First-principles data

r²SCAN predicts that Ag2CrSi (I4/mmm) has a theoretical band gap of 0.00 eV.

r²SCAN gives tetragonal Cr$_2$ZnGe (#123) a net magnetic moment of 0.00 μB/atom.

r²SCAN predicts that trigonal Ba$_2$HfNbTe$_6$ (#143) has a net magnetic moment of 0.00 μB/atom.

G0W0 with spin-orbit coupling predicts that SnHgLi2Te4 (Pmn2_1) has a theoretical band gap of 1.48 eV.

HSE predicts that tetragonal CdFe$_2$Te$_4$ (#82) has a largest atomic moment of 3.71 μB and a magnetisation of 0.00 T.

r²SCAN predicts that Cu4Nb3WO12 (Cm) has a formation energy of -2.00 eV/atom.

rev-vdW-DF2 gives monoclinic K$_3$TaSe$_5$ (#4) a density of 4.60 g/cm³, an energy above competing phases of 41 meV/atom and a states at Fermi level of 0.50 per eV per atom.

a learned potential, on a structure that the potential relaxed and DFT didn't predicts that tetragonal LiClO$_4$ (#129) has a volume by a learned potential, on a structure that it relaxed and DFT didn't of 15.23 Å³ per atom, a formation energy by a learned potential, on a structure that it relaxed and DFT didn't of -0.618 eV per atom and an energy above rivals by a learned potential, on a structure that it relaxed and DFT didn't of 133 meV per atom. Experimentally, LiClO4 (Pnma) has a volume of 11.91 Å³/atom (173 K, diffraction) and a formation enthalpy of -381 kJ/mol, or -0.6581 eV/atom (298.15 K).

r²SCAN predicts that rhombohedral Ta$_2$MoFe$_6$ (#166) has a theoretical band gap of 0.00 eV.

r2SCAN+rVV10 gives triclinic Sc$_2$SnTe$_5$ (#2) a density of 5.70 g/cm³, an energy above competing phases of 26 meV/atom, a cohesive energy of 4.00 eV/atom and a states at Fermi level of 0.22 per eV per atom.

r²SCAN gives tetragonal ScTaFe$_4$Al$_2$ (#123) a shear modulus of 67 GPa and a Young's modulus of 170 GPa.

HSE gives rhombohedral K$_2$CaY$_2$Te$_5$ (#160) a theoretical least direct gap of 1.77 eV and a theoretical band gap with spin-orbit coupling of 1.05 eV.